First-principles data

As measured, HgO (Pnma) has a band gap of 2.21 eV (300 K). LDA gives montroydite (HgO) (space group Pnma) a calculated band gap of 1.1 eV.

AM05+U predicts that MgZnO2 (space group P3m1) (P3m1-ordered, unlike-pair fraction 50%) (remark: doubtful: it includes the strain energy of another functional's geometry) has an energy relative to the P3m1 order with 17% unlike pairs of -4.957 meV/atom.

LDA predicts that Cd8SSe7 (space group Pm) (shear strain of +1.5% between the [100] and [010] directions) has a mean distance to the nearest neighbour of 2.581 Å, a shortest distance from Cd to its first shell of neighbours of 2.510 Å and a longest distance from Cd to its first shell of neighbours of 2.619 Å.

r2SCAN predicts that NbP (space group P-6m2) ((10-10)-plane biaxial strain: -0.75%) has a lowest optical phonon at the zone centre (negative if imaginary) of 323.0 cm⁻¹.

PBE+D3(BJ) predicts that Mo4S6SeTe (space group Pm) has a hole mass (harmonic mean over directions) of 0.876 m_e.

PBE gives Fe5Co3 (space group Cmmm) ((001) biaxial strain, ε∥ = +1.5%, ε⊥ = 0) a density of states within about 0.2 eV of the Fermi level of 0.708 states/eV per atom, a spin polarisation near the Fermi level of -53.29 %, a largest spin moment on one atom of 2.660 μB, an energy relative to the unstrained cell of 6.182 meV/atom and a mean in-plane stress, positive in tension of 5.911 GPa.

r2SCAN+rVV10 gives Pd2TeSe3 (space group Pc) ((001)-plane biaxial strain: -4.5%) a density of states within about 0.4 eV of the Fermi level of 0.356 states/eV per atom.

PBE gives NbOS (space group Cmmm) a volume of 16 Å³ per atom.

PET-MAD-S 1.6 (machine-learned potential) predicts that Ge6S5Se (space group Amm2) (at 1 GPa) has a volume of 21 Å³ per atom.

PBE predicts that Zr3Ni2Zn (space group Fd-3m) has a volume of 17 Å³ per atom.

PBE predicts that MoGeSi (space group I4mm) ((001)-plane biaxial strain: +1%) (remark: doubtful) has a density of states within about 0.2 eV of the Fermi level of 0.126 states/eV per atom.

r2SCAN gives AgCoNiF6 (space group P42nm) a largest spin moment on one atom of 2.980 μB.

LDA gives GaBAsSb (space group P3m1) a density of 6.031 g/cm³, a mean distance to the nearest neighbour of 2.241 Å, a lattice constant a of 3.284 Å, a lattice constant c of 8.174 Å and a mean distance from the B site to its 4 nearest neighbours of 2.083 Å.

HSE03 gives Ge5Si9 (space group R3m) a calculated band gap of 0.8 eV.

PET-OMAD-S (machine-learned potential) predicts that WTiSi4 (space group Cmme) has a bulk modulus of 170 GPa.

MACE-MPA-0 (machine-learned potential) gives LaFeSi (space group P4/nmm) (uniaxial [110] strain of -0.5%) an energy relative to the unstrained cell of 0.214 meV/atom and a uniaxial stress, positive in tension of -0.718 GPa.

PBE gives PtCu3 (space group C2/m) (+6.75% shear strain between [100] and [010]) a density of states within about 0.2 eV of the Fermi level of 0.360 states/eV per atom and a mean Fermi velocity of 6.699 10⁵ m/s.

WC gives YZrS2 (space group R-3m) (at a pressure of 9 GPa) a density of states within about 0.2 eV of the Fermi level of 0.440 states/eV per atom and a mean Fermi velocity of 7.770 10⁵ m/s.

PBEsol predicts that HfSnO4 (space group Cmmm) has a calculated band gap of 2.1 eV.

PET-OMat-S (machine-learned potential) predicts that Cd4SSe2Te (space group P3m1) has an energy of formation of -0.6 eV per atom.

BLYP gives Ba2ZrTiO6 (space group P4/mmm) (relaxed from a Pmm2 structure) an energy relative to the P4/mmm structure of 0.00 meV/atom.

PBEsol gives Ti3VO6 (space group Pm) (-2% uniaxial strain along [010]) a volume of 10 Å³ per atom.

vdW-DF-cx predicts that LiNb2AgO6 (space group R32) (+2% uniaxial strain along [0001]) has a calculated band gap of 1.3 eV.

MACE-MPA-0 (machine-learned potential) gives CuAu-ordered GaAlN2 (space group P-4m2) an energy of formation of -1.0 eV per atom.

PET-OMat-S (machine-learned potential) gives HfZr3O8 (space group P-4m2) ((001)-plane biaxial strain: +1.5%) an energy relative to the unstrained cell of 8.479 meV/atom and a mean in-plane stress, positive in tension of 7.673 GPa.

PBEsol predicts that CeScSi-type GdTiGe ((001)-plane biaxial strain: -3%) has a strain normal to the (001) plane of 2.196 %.

PBE gives Li2MgSb (space group P4/mmm) (remark: without LO-TO splitting) a top optical phonon of 336 cm⁻¹.

PBE predicts that Mg7Hf (space group Fm-3m) has a volume of 23 Å³ per atom.

Measurements on Sr2OI2 (Ibam) find a volume of 31.09 Å³/atom (173 K, diffraction). MACE-MPA-0 (machine-learned potential) gives Sr2OI2 (space group Ibam) a volume of 33 Å³ per atom.

PBE predicts that YCd4PO4 (space group P4/mmm) ((001)-plane biaxial strain: +0.8%) (remark: doubtful: the k-mesh, or the interpolation on it, may be too coarse) has a density of states at the Fermi level of 0.013 states/eV per atom.

GW (G0W0@PBEsol) predicts that Sc3InAlN5 (space group Cm) has a calculated smallest direct gap of 2.844 eV.

HSE06 predicts that LuCuNBr (space group P3m1) has a calculated band gap of 3.2 eV.